Calculations on the (211) fluorite-type PtSn2 surface [Fm-3m] with r2SCAN yield a work function of 4.45 eV.
With anisotropic Eliashberg theory in r2SCAN, we obtain for Sc4Se3S [Cmmm] a T_c (anisotropic Eliashberg, r2SCAN, any SOC correction included) of 2.2 K.
With r2SCAN, we obtain for the (001) surface of Sr5Ag2O8 [Immm] an ionization potential (IP) of 3.24 eV.
With r2SCAN, we obtain for LuFe6Sn6 [P6/mmm] a cell volume per atom of 17.3 Å³ per atom.
Calculations on the (11-1) surface of Ag4TeSe5 [Pm] with r2SCAN+rVV10 yield a surface energy of 0.40 J/m2.
Calculations on Zr3Ru4In [R-3m] with isotropic Eliashberg theory in r2SCAN yield a T_c from the isotropic Eliashberg equations using r2SCAN with any SOC correction applied of 0.0 K.
With r2SCAN, we obtain for low-pressure magnesium boron nitride an enthalpy of formation of -1.04 eV atom⁻¹.
With r2SCAN, we obtain for DyCo12B6 [R-3m] (remark: 4f moments left out) a net spin moment of 0.50 μB/atom. In experiments on it, the saturation moment per atom is 0.1 μB (SrNi12B6 type, 77 K).
Calculations on rhombohedral cadmium metastannate with strained cells' levels (r2SCAN, without spin-orbit coupling) yield a deformation potential constant E_1 for electrons of 5.8 eV.
Calculations on L10 PdPt [P4/mmm] with r2SCAN+rVV10 (remark: the magnetic order is undecided) yield a largest atomic magnetic moment of 0.22 μB, a μ_0M_s of 0.17 T, a magnitude of the spin polarization at the Fermi level of 14 % and a FM stabilisation energy against the most favourable competing order of 1 meV per magnetic atom.
Calculations on the (10-1) Sr2ZnO3 surface [C2/c] with r2SCAN yield an ionization potential (IP) of 3.90 eV.
Calculations on CaSnO3 (calcium stannate) [Pnma] with r2SCAN yield a cell volume per atom of 12.4 Å³ per atom. In experiments on CaSnO3 (Pnma), the volume is 12.42 Å³/atom (diffraction).
With HSE06, we obtain for AgBS2 [I-42d] a computed electronic band gap of 3.01 eV.
Calculations on the (10-1) HfMoSb4 surface [Cm] with LDA yield a surface energy of 0.96 J/m2.
Calculations on the (104) Sc3TiNi4 surface [P4/mmm] (no spin) with r2SCAN yield a work function of 3.65 eV.
With r2SCAN, we obtain for the (111) Y2SiP surface [Cmcm] a work function of 3.51 eV.